Computed values

cubic BAs (space group F-43m, No. 216), (111) biaxial strain, ε = -1.6%; PBE0; calculated smallest valence-to-conduction band gap at the same k-point 4.582 eV; vs experiment: unstrained BAs (F-43m): smallest direct gap = 4.12 eV (298 K, ellipsometry)
InBN<sub>2</sub> (space group P-4m2, No. 115); HSE06; calculated smallest valence-to-conduction band gap at the same k-point 1.982 eV
zinc-blende AlAs, -2.25% biaxial strain in (001), no Poisson relaxation; r²SCAN; calculated smallest valence-to-conduction band gap at the same k-point 2.986 eV; vs experiment: unstrained AlAs (zincblende, F-43m): smallest direct gap = 2.95 eV (300 K)
Li2ZrN2 (space group P-3m1), -1.6% biaxial strain in the (0001) plane; GW (G0W0@PBEsol); calculated smallest valence-to-conduction band gap at the same k-point 3.242 eV
CdCl2-type CdBr2 (space group R-3m), +4.5% uniaxial strain along [11-20], other dimensions held; HSE06@PBE; calculated smallest valence-to-conduction band gap at the same k-point 3.776 eV; vs experiment: unstrained CdBr2 (R-3m): optical gap = 4.96 eV (lowest exciton absorption band)
4H diamond (C) (space group P63/mmc); PBEsol; calculated smallest valence-to-conduction band gap at the same k-point 5.262 eV; vs experiment: C (diamond, Fd-3m): smallest direct gap = 7.4 eV (300 K)
NaCl-type CaSe, ε_[001] = +2.25%, uniaxial; GW (G0W0@PBE); calculated smallest valence-to-conduction band gap at the same k-point 4.625 eV; vs experiment: unstrained CaSe (Fm-3m): smallest direct gap = 4.9 eV
cubic K<sub>2</sub>SiF<sub>6</sub>; mBJ; calculated smallest valence-to-conduction band gap at the same k-point 11.98 eV; vs experiment: optical gap = 9.6 eV (powder, 7.3 K, exciton peak in synchrotron VUV luminescence excitation spectrum)
wurtzite CdS, +1.5% biaxial strain in (0001), no Poisson relaxation; PBE+D3(BJ); calculated smallest valence-to-conduction band gap at the same k-point 1.290 eV; vs experiment: unstrained CdS (P63mc): band gap = 2.42 eV (bulk)
antifluorite Li<sub>2</sub>S (space group Fm-3m, No. 225), under 15 GPa pressure; GW (G0W0@PBE); calculated smallest valence-to-conduction band gap at the same k-point 6.856 eV
B1 BaSe, under 4 GPa pressure; B3PW91; calculated smallest valence-to-conduction band gap at the same k-point 3.250 eV; vs experiment: BaSe (NaCl type, Fm-3m) at ambient pressure: smallest direct gap = 3.66 eV (single crystal, 2 K, direct gap at X point)
cubic K<sub>3</sub>Bi; GLLB-SC; calculated smallest valence-to-conduction band gap at the same k-point 1.862 eV
ordered Ge<sub>0.25</sub>Si<sub>0.75</sub> (space group P-4m2, No. 115), (001) biaxial strain, ε = -1.6%; GW (G0W0@PBE); calculated smallest valence-to-conduction band gap at the same k-point 1.156 eV
2H-SnS2 (space group P-3m1), at 1 GPa; PBE+D3(BJ); calculated smallest valence-to-conduction band gap at the same k-point 1.587 eV; vs experiment: SnS2 (CdI2 type (C6), P-3m1) at ambient pressure: smallest direct gap = 2.88 eV (direct transition, optical absorption)
T2-MgAl<sub>2</sub>C<sub>2</sub>, (11-20) biaxial strain, ε = -1.6%; HSE06; calculated smallest valence-to-conduction band gap at the same k-point 3.853 eV
CaMg<sub>2</sub>Sb<sub>2</sub> (space group P-3m1, No. 164); GW (G0W0@PBE); calculated smallest valence-to-conduction band gap at the same k-point 2.025 eV
trigonal Mg<sub>3</sub>Sb<sub>2</sub>, under 1 GPa pressure; GW (G0W0@PBE); calculated smallest valence-to-conduction band gap at the same k-point 1.712 eV
BaS (space group Fm-3m, No. 225), constrained to the SrS lattice; HSE06@PBE; calculated smallest valence-to-conduction band gap at the same k-point 2.553 eV; vs experiment: unstrained BaS (NaCl structure, Fm-3m): smallest direct gap = 3.94 eV (2 K, at X)
cubic perovskite CsHgF<sub>3</sub>; HSE06@PBE; calculated smallest valence-to-conduction band gap at the same k-point 5.045 eV
zinc-blende BP (space group F-43m, No. 216); LDA; calculated smallest valence-to-conduction band gap at the same k-point 3.444 eV; vs experiment: BP (F-43m): smallest direct gap = 4.25 eV (film, photo- and electroreflectance)
BeTe (space group F-43m); PW91; calculated smallest valence-to-conduction band gap at the same k-point 3.649 eV; vs experiment: smallest direct gap = 4.1 eV (zinc blende, 300 K, optical reflection)
ordered Sc<sub>0.5</sub>Ga<sub>0.5</sub>N (space group P3m1, No. 156), constrained to the ScInN<sub>2</sub> lattice; PBEsol; calculated smallest valence-to-conduction band gap at the same k-point 1.462 eV
BeZnS<sub>2</sub> (space group P-4m2, No. 115), ε_[100] = -2.4%, uniaxial; r²SCAN; calculated smallest valence-to-conduction band gap at the same k-point 3.513 eV
fluorite CaF<sub>2</sub>, (111) biaxial strain, ε = +2%; PBE+D3; calculated smallest valence-to-conduction band gap at the same k-point 7.276 eV; vs experiment: unstrained CaF2 (fluorite, Fm-3m): smallest direct gap = 11.7 eV (single crystal, Γ15-Γ1 interband transition, above exciton peak, reflection spectra)
brucite MgH2O2 (space group P-3m1), +2.4% shear strain between [11-20] and [1-100]; PBE0@PBE; calculated smallest valence-to-conduction band gap at the same k-point 7.238 eV
GaAl<sub>2</sub>AsSb<sub>2</sub> (space group Cm, No. 8); HSE06@PBE; calculated smallest valence-to-conduction band gap at the same k-point 1.546 eV
half-Heusler TiNiGe (space group F-43m, No. 216); PBE; calculated smallest valence-to-conduction band gap at the same k-point 1.375 eV
KLiSe (space group P4/nmm), +1.5% biaxial strain in the (110) plane; HSE06; calculated smallest valence-to-conduction band gap at the same k-point 3.560 eV
γ-Mg<sub>2</sub>SiO<sub>4</sub>, (001) biaxial strain, ε = -1.6%; HSE06@PBE; calculated smallest valence-to-conduction band gap at the same k-point 7.138 eV; vs experiment: unstrained Mg2SiO4 (forsterite, Pnma): band gap = 7.8 eV
diamond cubic Si (space group Fd-3m), at 8 GPa; GW (G0W0@PBE); calculated smallest valence-to-conduction band gap at the same k-point 3.225 eV; vs experiment: Si (Fd-3m) at ambient pressure: smallest direct gap = 3.4 eV (298 K, at Γ)
wurtzite AlN, under 2 GPa pressure; GW (G0W0@PBE); calculated smallest valence-to-conduction band gap at the same k-point 5.893 eV; vs experiment: AlN (2H, P63mc) at ambient pressure: band gap = 6.2 eV (300 K)
rock-salt BaTe (space group Fm-3m, No. 225), ε_[001] = +0.75%, uniaxial; GW (G0W0@PBE); calculated smallest valence-to-conduction band gap at the same k-point 2.866 eV